Computed values

With r2SCAN+D3(BJ)+SOC, we obtain for orthorhombic HfPtZn in Cmcm a density of states within about 0.2 eV of the Fermi level of 0.363 states/eV per atom.
With r2SCAN, we obtain for Ca4Zn in I4/m (on the lattice of Sr4Zn) a density of states within about 0.2 eV of the Fermi level of 0.916 states/eV per atom.
Calculations on In3GaSbAs3 in Amm2 with r2SCAN (remark: without LO-TO splitting) yield a highest zone-center phonon of 231 cm-1.
Calculations on tetragonal LiScO₂ in I4̄2d with PBEsol yield a hole mass (harmonic mean over directions) of 3.047 m_e, a shear modulus (Hill average) of 22.98 GPa, a Young's modulus (Hill average) of 62.49 GPa, an elastic constant C11 of 75.21 GPa and an elastic constant C12 of 68.12 GPa.
With MS-PBEl, we obtain for W2AuPd3 in Pmm2 (+0.8% uniaxial strain along [001]) a density of states within about 0.2 eV of the Fermi level of 0.500 states/eV per atom, an energy relative to the unstrained cell of 1.036 meV/atom and a uniaxial stress, positive in tension of 2.718 GPa.
Calculations on orthorhombic Ta₆Cu₃Ag in Amm2 with PBEsol yield a lowest optical phonon at the zone centre (negative if imaginary) of 62.41 cm⁻¹.
Calculations on rhombohedral SrCaPt₃Zn in R3m (under 10 GPa pressure) with HSE06 yield a volume of 17.8 Å³/atom.
With PBEsol, we obtain for monoclinic K₃AgBr₃I in Cm (remark: doubtful) a hole mass (harmonic mean over directions) of 4.519 m_e.
Calculations on NbCuZn2 in P4/mmm with PET-OMAD-S (machine-learned potential) yield a volume of 13.9 Å³/atom.
Calculations on GeBiSe3 in R-3 with HSE06+D3(BJ) yield a formation energy of -0.36 eV/atom.
With HISS, we obtain for monoclinic ordered Ga₀.₅Sc₀.₅N in C2/m a volume of 10.3 Å³/atom.
With PBEsol, we obtain for rhombohedral ordered Cd₀.₂Zn₀.₈Te in R3m (remark: doubtful) a static dielectric constant of 11.5.
With LDA, we obtain for monoclinic Sr₂GeSe₄ in P2₁/m a calculated band gap of 1.27 eV. When Sr2GeSe4 (Ama2) is measured, the band gap is 2.0 eV (optical).
With rev-vdW-DF2, we obtain for CaAuC2 in Amm2 (on the lattice of CaNiC2) a calculated band gap of 0.00 eV.
Calculations on Hf2PtSe6 in P-3m1 (on the lattice of Hf2PtS6) with LDA yield a density of states within about 0.2 eV of the Fermi level of 0.165 states/eV per atom.
Calculations on cubic MnRhCoSi in F4̄3m with HSE06 yield a density of states within about 0.2 eV of the Fermi level of 0.237 states/eV per atom, a spin polarisation near the Fermi level of 48.73 %, a shear modulus (Hill average) of 87.89 GPa, a Young's modulus (Hill average) of 227.8 GPa, an elastic constant C11 of 269.3 GPa and an elastic constant C12 of 144.4 GPa.
Calculations on rhombohedral V₂AlC in R3m with WC (remark: doubtful: it includes the strain energy of another functional's geometry) yield a formation energy of -0.58 eV/atom. Experimentally, V2AlC (P63/mmc) has a formation enthalpy of -188 kJ/mol, or -0.488 eV per atom (give or take 0.037, at 298 K, from a reaction's equilibrium temperature).
Calculations on hexagonal Ru₅Pt in P6̄m2 with r2SCAN yield a formation energy of 0.01 eV/atom.
With PBEsol, we obtain for monoclinic PbTiO₃ in P2₁/m (remark: without LO-TO splitting) a highest zone-center phonon of 797 cm-1. In experiments on PbTiO3 (tetragonal, P4mm), the highest zone-centre phonon is 794 cm⁻¹ (single crystal, A1(LO3) mode, Raman).
With HSE06, we obtain for monoclinic InGa₆P₄Sb₃ in Cm (using the InGa₆As₄Sb₃ cell parameters) a calculated band gap of 0.35 eV.
With r2SCAN, we obtain for tetragonal BaAuAl₆ in P4/mmm a volume of 21.2 Å³/atom.
Calculations on rhombohedral NbV₂C₂ in R3̄m with LDA yield a density of states within about 0.2 eV of the Fermi level of 0.512 states/eV per atom.
With r2SCAN, we obtain for hexagonal YPd₂Al in P6₃/mmc (under 12 GPa pressure) a volume of 17.1 Å³/atom.
Calculations on tetragonal Ga₇NSb₆ in I4̄m2 with PET-OMAD-S (machine-learned potential) yield a formation energy of 0.00 eV/atom.
Calculations on orthorhombic RhPt₅ in Cmmm (+1.5% (010) biaxial strain) with rMGGAC yield a density of states within about 0.2 eV of the Fermi level of 1.774 states/eV per atom.
With evGW@r2SCAN, we obtain for hexagonal YHBrI in P6₃mc (under 2 GPa pressure) a calculated band gap of 5.25 eV.
With r2SCAN+SOC, we obtain for trigonal IrCu₂Al₃ in P3̄m1 a density of states within about 0.2 eV of the Fermi level of 0.257 states/eV per atom.
Calculations on rhombohedral Na₂SrGeCl₆ in R3 (using the Ag₂SrGeCl₆ cell parameters) with GW (G0W0 from HSE06) yield a calculated smallest direct gap of 6.500 eV.
With MACE-MPA-0 (machine-learned potential), we obtain for Cd2Ga2O5 in R3m (remark: without LO-TO splitting) a highest zone-center phonon of 552 cm-1.
Calculations on hexagonal Mg₇Sb in P6̄m2 with PBEsol yield a resistivity from phonons at 300 K (in the basal plane) of 30.97 μΩ cm, a resistivity from phonons at 300 K (along c) of 20.53 μΩ cm, an electron-phonon coupling constant λ of 0.592 and an electrons' mean free path at 300 K of 7.206 nm.
With PBE0, we obtain for CaClI in C2/m (at 1 GPa) a calculated band gap of 6.19 eV.
Calculations on W2Pt in I4/mcm with AM05 yield a density of states within about 0.2 eV of the Fermi level of 0.650 states/eV per atom.